crystal	space group	system	experimental value	functional	remark	result
Ba<sub>2</sub>PdS (barium palladium sulfide)	P4/mmm	-	-	PBEsol	-	volume 31.9 Å³ per atom
MgSiO3	P21/c	+1% biaxial strain in the (100) plane	unstrained MgSiO3 (enstatite, Pbca): band gap = 8.8 eV (300 K, normal-incidence specular reflectance)	r2SCAN	-	calculated band gap 5.60 eV
Ga<sub>3</sub>AlPBi<sub>3</sub>	Pmm2	-	-	MACE-MPA-0 (machine-learned potential)	-	energy of formation -0.04 eV per atom
Be<sub>2</sub>CuGaTe<sub>4</sub> (beryllium copper gallium telluride)	I-42m	-	-	SevenNet-l3i5 (machine-learned potential)	-	shear modulus (Hill average) 22.89 GPa; Young's modulus (Hill average) 58.95 GPa; elastic constant C11 63.91 GPa; elastic constant C12 37.11 GPa; elastic constant C13 35.99 GPa; elastic constant C33 70.61 GPa
CsNa<sub>2</sub>PO<sub>4</sub>	I-42m	-	-	PBEsol	-	elastic constant C33 64.94 GPa; elastic constant C44 18.95 GPa; Poisson's ratio (Hill average) 0.298; longitudinal speed of sound in a polycrystal 4.647 km/s; transverse speed of sound in a polycrystal 2.493 km/s; elastic Debye temperature 332.1 K
Cu<sub>6</sub>AlSn intermetallic	P-6m2	-	-	HISS	-	calculated band gap 0.00 eV
LuCuSn<sub>2</sub> intermetallic	P4/nmm	-	-	PBEsol	-	volume 20.7 Å³ per atom
chalcopyrite silver selenogallate	-	-	-	r2SCAN	-	mean electron mass 0.10 electron masses
MgZr<sub>3</sub>C<sub>2</sub> (magnesium zirconium carbide)	P6<sub>3</sub>/mmc	-	-	rSCAN	doubtful: it includes the strain energy of another functional's geometry	energy of formation -0.77 eV per atom
C<sub>9</sub>H<sub>8</sub>ClNO<sub>3</sub>	P-1	pressure: 3 GPa	-	r2SCAN+D3(BJ)	-	calculated band gap 2.82 eV
In2GaAlP4	R3m	-1.6% biaxial strain in the (0001) plane	-	r2SCAN	-	strain normal to the (0001) plane 0.859 %
PbCuSeF	P4/nmm	-	-	r2SCAN+D3(BJ)	-	energy of formation -1.16 eV per atom
AuBa2N	No. 63	under biaxial strain of +2% in the (001) plane	-	MACE-MPA-0 (machine-learned potential)	-	energy relative to the unstrained cell 4.580 meV/atom; mean in-plane stress, positive in tension 1.238 GPa
Gd<sub>2</sub>Sc<sub>2</sub>O (gadolinium scandium oxide)	P4/mmm	pressure: 8 GPa	-	HSE06	-	density of states within about 0.2 eV of the Fermi level 0.523 states/eV per atom; spin polarisation near the Fermi level 2.82 %; largest spin moment on one atom 6.962 μB
Pt<sub>12</sub>CoNi<sub>2</sub> intermetallic	I4/m	-	-	BEEF-vdW	-	density of states within about 0.4 eV of the Fermi level 1.380 states/eV per atom; spin polarisation near the Fermi level -26.27 %; largest spin moment on one atom 1.999 μB
TiPdAu<sub>6</sub> intermetallic	C2/m	-	-	SevenNet-0 (machine-learned potential)	-	volume 17.3 Å³ per atom
gallium orthovanadate (GaVO<sub>4</sub>)	I4<sub>1</sub>/amd	-	-	r2SCAN	doubtful	mean electron mass 1.95 electron masses
Ca3Zn2CdS3Se3	Cm	-	-	r2SCAN	-	volume 26.3 Å³ per atom
cyclooctasulfur oxide (S<sub>8</sub>O)	Pca2<sub>1</sub>	pressure: 4 GPa	-	rev-vdW-DF2	-	mean electron mass 1.27 electron masses
InAl<sub>5</sub>As<sub>3</sub>P<sub>3</sub>	P3m1	-0.75% axial strain in the [11-20] direction	-	SevenNet-l3i5 (machine-learned potential)	-	volume 22.9 Å³ per atom
KZnP (potassium zinc phosphide)	P-6m2	keeping the RbZnP lattice	-	PBEsol	-	elastic constant C33 42.86 GPa; elastic constant C44 9.76 GPa; Poisson's ratio (Hill average) 0.217; longitudinal speed of sound in a polycrystal 4.555 km/s; transverse speed of sound in a polycrystal 2.737 km/s; elastic Debye temperature 306.3 K
Ag<sub>2</sub>ClI	P3m1	+1.5% axial strain along [11-20] at fixed cross-section	-	PBEsol	-	lowest optical phonon at the zone centre (negative if imaginary) 17.61 cm⁻¹
MoPd<sub>5</sub>Si<sub>4</sub> (molybdenum palladium silicide)	P4/mmm	-	-	MACE-MPA-0 (machine-learned potential)	without LO-TO splitting	top optical phonon 274 cm⁻¹
α-molybdenum(IV) telluride	-	shear strain of +1.5% between the [11-20] and [0001] directions	unstrained MoTe2 (P63/mmc): smallest direct gap = 1.06 eV (spectroscopic ellipsometry)	DD-r2SCANH	-	calculated smallest direct gap 1.309 eV